{"compound": "As₂ClNa₂Pd₄", "space_group": "No. 166", "method": "r2SCAN meta-GGA", "formation energy [eV per atom]": -0.73}
{"compound": "ordered W₀.₅Mo₀.₅O₃", "space_group": "No. 26", "method": "r2SCAN+rVV10", "bulk modulus [GPa]": 70}
{"compound": "CuF₈V", "space_group": "No. 2", "system": "element: Li", "method": "r2SCAN+U", "mean binding energy of Li in the voids [eV per atom]": 5.45, "mean voltage on filling with Li [V]": 5.45, "swelling on filling with Li [%]": 4.4, "Li atoms taken up per formula unit": 1, "energy above rivals once filled with Li [meV per atom]": 30}
{"compound": "Cs6Fe2O5", "space_group": "Cm", "method": "r2SCAN+rVV10", "density [g/cm³]": 5.06, "energy above competing phases [meV/atom]": -6, "cohesive energy [eV/atom]": 3.69}
{"compound": "O₁₀Pb₂S₇", "space_group": "No. 5", "method": "DFT (PBE)", "formation energy [eV per atom]": -1.04}
{"compound": "PuSiO4", "space_group": "I41/amd", "method": "r2SCAN meta-GGA", "largest atomic moment [μB]": 3.61}
{"compound": "NNbO", "space_group": "No. 29", "method": "r2SCAN meta-GGA", "volume [Å³ per atom]": 10.5, "observed": "NNbO (P21/c): volume = 10.65 Å³/atom (diffraction)"}
{"compound": "ordered ScGa₀.₅Al₀.₅", "space_group": "No. 38", "method": "r2SCAN meta-GGA", "remark": "the magnetic order is undecided", "largest atomic moment [μB]": 0.19, "magnetisation [T]": 0.00, "size of the spin polarisation at Fermi level [%]": 0.0, "lead of parallel spins over the best other order [meV per magnetic atom]": -1}
{"compound": "NiSe", "space_group": "No. 194", "method": "r2SCAN meta-GGA", "volume [Å³ per atom]": 16.2}
{"compound": "BF₄Tl", "space_group": "No. 216", "method": "DFT (PBE)", "formation energy [eV per atom]": -2.62}
{"compound": "Cu₂NiO₄", "space_group": "No. 10", "method": "r2SCAN meta-GGA", "density [g/cm³]": 5.30, "energy above competing phases [meV/atom]": 101, "cohesive energy [eV/atom]": 4.14, "states at Fermi level [per eV per atom]": 0.30}
{"compound": "LaO₆OsRa₂", "space_group": "No. 7", "method": "r2SCAN meta-GGA", "largest atomic moment [μB]": 1.39, "magnetisation [T]": 0.00, "lead of parallel spins over the best other order [meV per magnetic atom]": -13}
{"compound": "F₃Ir", "space_group": "No. 167", "method": "r2SCAN+rVV10", "magnetic moment [μB per atom]": 0.00}
{"compound": "AgCuO₄Tl", "space_group": "No. 15", "method": "r2SCAN meta-GGA", "largest atomic moment [μB]": 0.57, "magnetisation [T]": 0.00, "lead of parallel spins over the best other order [meV per magnetic atom]": -10.9}
{"compound": "F₆Hg₂LiTi", "space_group": "No. 2", "method": "r2SCAN+U", "density [g/cm³]": 5.26, "energy above competing phases [meV/atom]": 14}
{"compound": "YbPdAs", "space_group": "P63/mmc", "method": "DFT (PBE)", "largest atomic moment [μB]": 0.21, "magnetisation [T]": 0.05, "size of the spin polarisation at Fermi level [%]": 52, "lead of parallel spins over the best other order [meV per magnetic atom]": 3}
{"compound": "Ag₂S₄W", "space_group": "No. 121", "method": "DD-r2SCANH with spin-orbit coupling", "calculated band gap [eV]": 2.41}
{"compound": "BaCu₂P₄", "space_group": "No. 139", "method": "DFT (PBE)", "density [g/cm³]": 4.77, "cohesive energy [eV/atom]": 3.72, "states at Fermi level [per eV per atom]": 0.29}
{"compound": "CrCoSiP", "space_group": "P21", "method": "r2SCAN meta-GGA", "volume [Å³ per atom]": 11.3}
{"compound": "ordered In₀.₂₅Ga₀.₅Al₀.₂₅Sb", "space_group": "No. 82", "method": "r2SCAN meta-GGA", "volume [Å³ per atom]": 30.5}
{"compound": "CoCl₂·2H₂O", "space_group": "No. 119", "method": "r2SCAN meta-GGA", "magnetic moment [μB per atom]": 0.00, "observed": "CoH4(ClO)2 (C2/m): saturation moment per atom = 0.3333 μB (in a saturating field, 4 K, magnetization)"}
{"compound": "Ag₂MoO₄", "space_group": "No. 227", "method": "r2SCAN meta-GGA", "calculated least direct gap [eV]": 2.42, "observed": "optical gap = 3.38 eV (the highest of five samples, the lowest being 3.30 eV, at an unstated temperature, by diffuse reflectance, on a powder)"}
{"compound": "Au₃HoPd₄", "space_group": "No. 139", "method": "vdW-DF3-opt2", "remark": "4f moments left out", "magnetic moment [μB per atom]": 0.00}
{"compound": "BrCl₄Cs₂Pd", "space_group": "No. 123", "method": "HSEsol", "largest atomic moment [μB]": 0.24, "magnetisation [T]": 0.02}